Computed values

Calculations on a Ni(Zn) center (site 1 of 2) in ordered Mg0.5Zn0.5O in R3m, no. 160 (sublattice concentration 1/8) with DFT (PBE) yield a net spin magnetization integrated over the cell of 2.029 Bohr magnetons and a maximum local spin moment of 1.552 Bohr magnetons.
Calculations on a free-standing 2D crystal of WMoS2Se2 in Cm, no. 8 (2-layer stack) with optB88-vdW (remark: doubtful) yield an electron affinity χ of 4.26 eV.
With DFT (PBEsol), we obtain for MgMnN2 in I-42d (remark: doubtful) a lattice parameter a of 4.510 Å and a c-axis length of 8.653 Å.
Calculations on a free-standing 2D crystal of C in Fmmm, no. 69 (4-layer stack) with HSE06 hybrid DFT yield a computed E_gap of 0.00 eV. In experiments on C (graphene), the band gap is 0.5 eV (monolayer, film, epitaxial layer periodically bonded to SiC substrate, grown at 1360 C; not free-standing graphene, angle-resolved photoemission).
With LAK, we obtain for a neutral Al-on-Pt antisite in Mo6PtAl in Pm-3 (32-atom cell, from the pure elements) (remark: doubtful: it includes the strain energy of another functional's geometry) an E_f of -0.24 eV.
With rVV10, we obtain for a Br(Se) center in 2H-WSe2 (sublattice concentration 1/16) a computed largest eigenvalue gap in the neighborhood of the Fermi level of 0.678 eV and a computed gap between the highest occupied and lowest unoccupied levels of 0.000 eV. Experiment gives undoped WSe2 (2H, P63/mmc) a band gap of 1.2 eV (bulk, indirect).
Calculations on the (010) surface of IrNiSi2 in Pmc21 (17.9 Å film) with DFT (PBE) yield a WF of 4.67 eV.
Calculations on a free-standing 2D crystal of TiSSe in P3m1, no. 156 (3-layer stack) with MS2 yield a density of states within about 0.2 eV of the Fermi energy of 0.181 states/eV per atom.
Calculations on a (11-20)-oriented film of ordered In0.5Al0.5N (≈8-Å-thick layer with the outermost In substituted by Y, indices in the ordered crystal's lattice basis) with DFT (PBE) yield a computed E_gap of 1.61 eV.
With PBEsol+U, we obtain for BaSrZnTeO6 in F-43m a Debye characteristic temperature from elastic data of 450.4 K.
Calculations on the (110) surface of Li3Cl2I in I4/mmm, no. 139 (film thickness 11.0 Å) with PET-OMAD-S (machine-learned potential) yield a surface formation energy of 0.03 J m⁻².
With DFT (PBE), we obtain for the (11-20) surface of Al2CS in R3m, no. 160 (film thickness 5.1 Å) a computed E_gap of 0.00 eV.
Calculations on the (101) surface of MnSn2 in I4/mcm, no. 140 (film thickness 10.3 Å) with DFT (PBEsol) yield an average nearest-neighbor distance ⟨dNN⟩ of 2.672 Å, a film thickness measured between the outermost atomic centers of 8.969 Å and a shortest interatomic distance of 2.627 Å.
Calculations on the (110) surface of rock-salt ScN in Fm-3m, no. 225 (film thickness 4.7 Å) with DFT (PBE) yield a WF of 3.26 eV.
Calculations on the (101) surface of CuO in P42/mmc, no. 131 (film thickness 12.6 Å) with DFT (PBEsol) yield a WF of 5.44 eV. Experiment gives CuO (C2/c) a work function of 5.34 eV (photoemission).
With vdW-DF, we obtain for the (110) surface of D1a WNi4 (film thickness 12.0 Å) a WF of 4.01 eV.
With r2SCAN meta-GGA, we obtain for the (100) surface of Hf2N2O in C2/m, no. 12 (film thickness 11.1 Å) a surface formation energy of 1.80 J m⁻².
With WC, we obtain for MnCoPdNi in Pmm2 a magnetic moment of 1.53 μB/atom.
With HSE06@PBE, we obtain for Hg3AsSe4I in P63mc, no. 186 a computed E_gap of 1.88 eV. When it is measured, the band gap is 2.13 eV (optical absorption).
Calculations on the (110) surface of NbP in I41md, no. 109 (film thickness 8.2 Å) with DFT (PBE) yield a WF of 3.78 eV.
Calculations on InAu3O2 in Pmma with r2SCAN meta-GGA yield a computed E_gap of 0.00 eV.
With DFT (PBEsol), we obtain for α-CdSO4 in Pmn21 a lattice parameter a of 6.519 Å, a lattice constant b of 4.736 Å, a c-axis length of 4.768 Å, a density of 4.703 g cm⁻³, an average nearest-neighbor distance ⟨dNN⟩ of 1.612 Å and a shortest interatomic distance of 1.479 Å. When CdSO4 (Pmn21) is measured, a = 6.558, b = 4.698, c = 4.719 Å (diffraction, on the paper's own axes) and the density is 4.691 g/cm³ (293 K).
With DFT (PBEsol), we obtain for the (11-20) surface of Cd2Zn3S3Te2 in R3m, no. 160 (film thickness 8.2 Å) an average nearest-neighbor distance ⟨dNN⟩ of 2.391 Å, a film thickness measured between the outermost atomic centers of 7.457 Å and a shortest interatomic distance of 2.247 Å.
Calculations on TlAlPAs in P3m1 with HSE06 hybrid DFT yield a computed largest eigenvalue gap in the neighborhood of the Fermi level of 0.584 eV and a computed gap between the highest occupied and lowest unoccupied levels of 0.584 eV.
Calculations on a neutral W(i) center in scheelite SrWO4 (24-atom cell, chemical potentials of the pure elements) with SCAN (remark: doubtful: it includes the strain energy of another functional's geometry) yield an E_f of 4.84 eV.
Calculations on the (100) surface of MnSnGe in P4/nmm, no. 129 (film thickness 10.8 Å) with WC (remark: not the ground state) yield a density of states within about 0.2 eV of the Fermi energy of 0.642 states/eV per atom, a spin polarization around the Fermi energy of -26.58 % and a maximum local spin moment of 3.149 Bohr magnetons.
With DFT (PBE), we obtain for the (001) surface of scheelite-type PbWO4 (film thickness 11.6 Å) a valence band maximum below the vacuum level of 7.29 eV.
Calculations on the (11-20) surface of BaCd2SbBi in P3m1 (9.9 Å film) with revPBE yield an electron affinity χ of 2.78 eV.
Calculations on a free-standing 2D crystal of ZrMo2O8 in P-3m1, no. 164 (2-layer stack) with PBE+D3(BJ) yield an electron affinity χ of 5.61 eV.
Calculations on As substituting for Se (site 1 of 2) in Cd3S2Se in P3m1 (1 in 6) with r2SCAN meta-GGA yield a lattice parameter a of 4.207 Å, a c-axis length of 20.77 Å, an average distance from the dopant site to its 4 nearest neighbors of 2.581 Å and a relative change in volume per atom of -0.208 %.
With DFT (PBE), we obtain for a free-standing 2D crystal of FeS in P4/nmm, no. 129 (3-layer stack) (remark: doubtful) a WF of 4.84 eV.
With DFT (PBE), we obtain for the (110) surface of Fe2Co3Al in P4/mmm, no. 123 (film thickness 8.1 Å) a WF of 4.75 eV.